PBEsol run on Ti₄Fe₅Ga (P4/mmm) finished: volume = 12 Å³ per atom
r2SCAN+D3(BJ)-ATM run on C₆H₇N₃OS (P2₁/c) finished: volume = 10 Å³ per atom; vs measured: volume = 10.88 Å³/atom (293 K, diffraction)